We ran r²SCAN+rVV10 on InK$_2$LiP$_2$ [No. 72] and found that its computed VBM–CBM gap is 1.75 eV.
As measured, Mg2Si (Fm-3m) has a formation enthalpy of -67 kJ/mol. We ran HSE06 on Mg$_2$Si [No. 225] and found that its enthalpy of formation is -0.19 eV atom⁻¹.
We ran r²SCAN+rVV10 on BeH$_4$Li$_2$ [No. 82] and found that its computed direct band gap is 5.54 eV.
When Cs3AuGe4 [Pmmn] is calculated with HSE06, the computed direct band gap is 1.45 eV.
When Al$_5$H$_2$Si$_3$Sr$_5$ [No. 160] is calculated with PBEsol, the mass per unit volume is 3.14 g cm⁻³ and the N(E$_F$) is 0.42 per eV per atom.
When Ca2ReH7 [Imm2] is calculated with r2SCAN, the computed VBM–CBM gap is 2.55 eV.
When CsS$_4$W$_2$ [No. 2] (nonmagnetic calculation) is calculated with r²SCAN+rVV10, the average volume per atom is 22.9 A^3/atom.
When HSc [No. 129] is calculated with vdW-DF3-opt2, the average volume per atom is 13.2 A^3/atom.